Crystal; Space group; System; Theory; Remark; Result; measured
GaSb; -; (110) film, about 13 Å thick; DFT-PBE; -; "length of lattice vector a 4.395 Å; unit-cell parameter b 6.215 Å; average nearest-neighbour interatomic distance 2.681 Å; height difference Δz between the highest and lowest atoms 11.55 Å"; -
Ta₂NbC₃(001); I4/mmm, tetragonal; 13.4 Å thick; DFT-PBEsol; -; surface energy σ 1.7 J/m2; -
TiSiO₄; Cmmm, orthorhombic; neutral O monovacancy (VO) (next to 2 Si and 1 Ti), 24 atoms/cell; DFT (LDA); -; "average outward relaxation of the first-neighbor shell around the defect 0.270 Å; maximum host-atom displacement 0.319 Å"; -
cinnabar-type HgSe(101̄0); -; 13.5 Å thick; DFT (r2SCAN); -; calculated minimum vertical band gap 1.376 eV; bulk HgSe (F-43m): band gap = 0.0 eV (zero-gap material)
TiPtSi(110); F4̄3m, cubic; 8.3 Å thick; DFT-PBE; -; surface energy σ 2.1 J/m2; -
WMo; -; (010)-oriented film, t_film ≈ 9 Å, surface ∥ parent {110}_cubic, outermost Mo → Ru; DFT-PBEsol; -; density of states within about 0.2 eV of the Fermi energy 1.150 states/eV per atom; -
Si; Ia-3; (110) surface, 4.7 Å film, hydrogen-capped; rSCAN; -; calculated Eg 2.4 eV; bulk Si (Ia-3): band gap = 0.03 eV (far-infrared transmission)
TaNbGa6; C2/m; neutral Ga vacancy (next to 8 Ga, 3 Nb and 1 Ta), 24-atom cell; PW91; -; density of states within about 0.4 eV of the Fermi energy 0.319 states/eV per atom; -
ScBS₃; I4̄m2, tetragonal; Ge dopant on a B site (GeB), 1 in every 5 substituted; DFT-PBEsol; -; density of states within about 0.4 eV of the Fermi energy 0.109 states/eV per atom; -
In₂Ga₂SSe₃; P3m1, trigonal; Pd dopant on an In site (PdIn) (next to 1 Ga and 3 Se), 1 in every 8 substituted; PBE+D3(BJ); doubtful; substitutional energy 1.8 eV; -
ZrO₂; -; (100)-oriented film, slab thickness of about 8 Å; DFT-PBEsol; -; IP 7.4 eV; -
In₃Al₂GaAs₃Sb₃; Cm, monoclinic; Ge dopant on an In site (GeIn) (site 2 of 2), 16.7% Ge-doped; DFT (r2SCAN); doubtful; density of states within about 0.4 eV of the Fermi energy 0.142 states/eV per atom; -